| Formula | Symmetry | Case | Theory | Remark | Result | expt. |
|---|---|---|---|---|---|---|
| WMo3Te8 | Pmm2 | +1.6% biaxial strain in the (010) plane | rev-vdW-DF2 | - | a-axis length 3.591 Å; b 13.95 Å; lattice parameter c 6.222 Å; crystallographic density Dx 7.948 g cm⁻³; mean nearest-neighbor separation 2.743 Å; shortest Te–neighbor distance in the first coordination shell 2.742 Å | - |
| orthorhombic MnFePt2Ni4 | Pmm2 | - | PBE | - | net spin moment 1.24 μB/atom | - |
| Cd2HgZnS4 | P3m1 | P3m1 order with 30% unlike pairs | PET-OMAD-S+D3(BJ) (machine-learned potential) | - | bulk modulus K 67 GPa | - |
| post-perovskite calcium iridate | - | under 8 GPa | PBE | - | volume per atom 11.1 A^3/atom | CaIrO3 (Cmcm) at ambient pressure: volume = 11.31 Å³/atom (293 K, diffraction) |
| monoclinic ordered Sn0.25Ge0.75Te | C2/m | - | PBE0 | doubtful: the k-points may have missed a band edge, or a crossing of bands | computed minimum direct band gap 0.511 eV | - |
| orthorhombic NaLaZr2O6 | Imm2 | - | WC | - | computed minimum direct band gap 3.851 eV | - |
| ZrSe2 | Pca21 | - | LAK | - | computed minimum direct band gap 1.267 eV | ZrSe2 (P-3m1): smallest direct gap = 1.61 eV |
| β-silicon nitride | - | relaxed from P63/m | PBE | doubtful: it includes the strain energy of another functional's geometry | enthalpy of formation -1.10 eV per atom | formation enthalpy = -828 kJ/mol (powder, 298.15 K, fluorine combustion calorimetry) |
| orthorhombic TiMo2 | Fmmm | uniaxial [010] strain of -2% | PBE | - | average DOS within approximately ±0.2 eV of the Fermi level 1.084 states/eV per atom; average Fermi velocity 4.460 10⁵ m/s; strain energy 4.066 meV atom⁻¹; uniaxial stress (tension positive) -3.891 GPa | - |
| orthorhombic Ta5NbC6 | Pmmm | (001) biaxial strain, ε = -0.75% | PBEsol | - | longest Ta bond length in the first coordination shell 2.223 Å; lattice strain perpendicular to the (001) planes 0.453 % | - |
| Hf2Cr3CN4 | R-3m | - | r2SCAN | - | volume per atom 10.3 A^3/atom | - |
| trigonal Co2Ni2PbGe | P3m1 | - | PBEsol | - | volume per atom 13.0 A^3/atom | - |